Computed values

* SnGe2Si9 (Cm, #8), neutral F interstitial defect, 36-atom supercell, referenced to the pure elements: HSE06 (remark: doubtful: it includes the strain energy of another functional's geometry) formation enthalpy -1.45 eV
* LaYCu2Si2 (lanthanum yttrium copper silicide), (11-20) slab, ~8 Å thick, indexed on the ordered crystal's axes: r²SCAN work function 3.50 eV
* Mg3HgSe4 (magnesium mercury selenide) (P-43m, #215): MS2 (remark: doubtful: it includes the strain energy of another functional's geometry) enthalpy of formation -1.07 eV atom⁻¹
* intermetallic TaIr (Pmma, #51): PBEsol mean atomic volume 15.7 Å³/atom; vs experiment: volume 15.47 Å³/atom (diffraction)
* KCd4As3 (potassium cadmium arsenide) (R-3m, #166), neutral As-on-Cd antisite (4-fold site), periodic cell with 32 atoms: LAK electronic density of states near the Fermi level (within about 0.4 eV) 0.112 states/eV per atom
* 4Hb-TaS2 (P63/mmc), Sn substituting for Ta (site 2 of 2), 1 in 12: HSE06+D3(BJ) ΔE_sub 4.52 eV
* intermetallic MoIr2Co (I4/mmm, #139), (100)-oriented surface, 7.6 Å thin film: r²SCAN electronic density of states near the Fermi level (within about 0.2 eV) 0.903 states/eV per atom, spin polarisation in the vicinity of the Fermi level 0.85 %, max. atomic spin moment m_s 2.064 μB
* Rb4PbBr6 (R-3c), neutral Br vacancy, 44-atom cell: DD-RSH-CAM (remark: doubtful) computed widest gap in the density of states around E_F 2.972 eV
* Cr4AuGaC2 (chromium gold gallium carbide) (P-6m2, #187): PBEsol computed bandgap 0.00 eV
* CuC4N2H4Cl2, neutral C-on-N antisite in a sheet, 26-atom cell: HSE06 (remark: doubtful) computed widest gap in the density of states around E_F 2.536 eV
* MgCd7Se6Te2 (C2, #5), neutral Cd-on-Te antisite, periodic cell with 32 atoms: HSE06 computed widest gap in the density of states around E_F 1.231 eV, computed E_gap (HOMO-LUMO) 1.231 eV
* Ge3Cl8 (P21/c, #14): rVV10 computed bandgap 1.42 eV
* Ti4CrN5 (titanium chromium nitride) (I4/mmm, #139): PBEsol+DMFT (remark: not the ground state) computed bandgap 0.00 eV
* BaAgSb (P63/mmc), Ni substituting for Ag, 1 in 8: PBEsol (remark: doubtful: the moment doesn't fit the electron count, so bands are partly filled on this k-mesh) computed E_gap (HOMO-LUMO) 0.000 eV
* NiAgIn2 (Imm2): r²SCAN electronic density of states near the Fermi level (within about 0.2 eV) 0.427 states/eV per atom, avg. Fermi velocity v_F 7.485 10⁵ m/s
* Pd2B (palladium boride) (Pnnm, #58), Bi dopant on a Pd site, 1 out of 16: r²SCAN electronic density of states near the Fermi level (within about 0.4 eV) 0.247 states/eV per atom
* RbMgAgTe2 (I-4m2), (100) surface, 6.7 Å film: PBEsol electron affinity χ 3.05 eV
* A15 Nb3Ge, Li dopant on a Nb site, 1 out of 24: PET-OMat-S (machine-learned potential) ΔE_sub 0.85 eV
* Rh2ZnGe (Fm-3m): r2SCAN+D3(BJ)-ATM electronic density of states near the Fermi level (within about 0.2 eV) 0.466 states/eV per atom, avg. Fermi velocity v_F 4.274 10⁵ m/s
* NaMg2InSe4 (sodium magnesium indium selenide) (Ama2, #40): PBEsol mean atomic volume 28.1 Å³/atom
* Nb3VS6 (niobium vanadium sulfide) (P6322, #182): PBEsol+DMFT largest paramagnetic-state d-shell local moment at long times 2.151 μB, maximum instantaneous local moment of a d shell 2.512 μB
* Cs2SnBrCl3I2 (Fmm2, #42): rSCAN (remark: doubtful: it includes the strain energy of another functional's geometry) enthalpy of formation -1.51 eV atom⁻¹
* intermetallic Sc2TaCo3 (P4/mmm, #123): MACE-MPA-0 (machine-learned potential) G_VRH 61.37 GPa, Hill-averaged Young's modulus 159.6 GPa, elastic stiffness constant C11 244.1 GPa, elastic stiffness constant C12 94.51 GPa, elastic stiffness constant C13 84.66 GPa, elastic stiffness constant C33 192.6 GPa
* chalcopyrite ZnSiP2 (I-42d, #122), B dopant on a Si site, 1 out of 8: HSE06 computed widest gap in the density of states around E_F 1.922 eV, computed E_gap (HOMO-LUMO) 0.000 eV; vs experiment: undoped ZnSiP2 (chalcopyrite, I-42d): band gap 2.07 eV (pseudodirect)
* In2TeS (Pmn21), neutral In-on-Te antisite, 32-atom cell, from the pure elements: WC (remark: doubtful: it includes the strain energy of another functional's geometry) formation enthalpy 1.62 eV
* TaNbSi3C5 (P3m1, #156), neutral Li interstitial defect, periodic cell with 40 atoms: HSE03 electronic density of states near the Fermi level (within about 0.4 eV) 0.254 states/eV per atom
* CuGeO3, neutral Cu vacancy defect in a sheet, periodic cell with 30 atoms: r²SCAN (remark: not the ground state) vertical height h between the lowest and highest atoms 6.307 Å, mean outward displacement of first-shell atoms from the defect site 0.165 Å, max. displacement of host atoms 0.280 Å
* MgCdZnSe3 (magnesium cadmium zinc selenide) (Imm2, #44), (010)-oriented surface, 4.2 Å thin film: HISS E_vac − E_VBM 6.83 eV
* Y2CN2O2 (P-3m1, #164), (11-20)-oriented surface, 5.5 Å thin film: HSE06 mean NN distance 1.757 Å, slab thickness d between the centres of the outermost atoms 3.745 Å, shortest interatomic contact 1.223 Å
* thoreaulite (Ta2SnO6), Bi dopant on a Ta site, 1 out of 8: HSE06 computed widest gap in the density of states around E_F 1.333 eV, computed E_gap (HOMO-LUMO) 1.333 eV
* SrLaCu2Sb2 (P-3m1), (11-20) surface, 8.8 Å film: r²SCAN work function 3.23 eV
* Cu4MoW3O14 (copper molybdenum tungsten oxide) (P1, #1): r²SCAN mean interatomic distance between tungsten and its 4 nearest neighbouring atoms 1.844 Å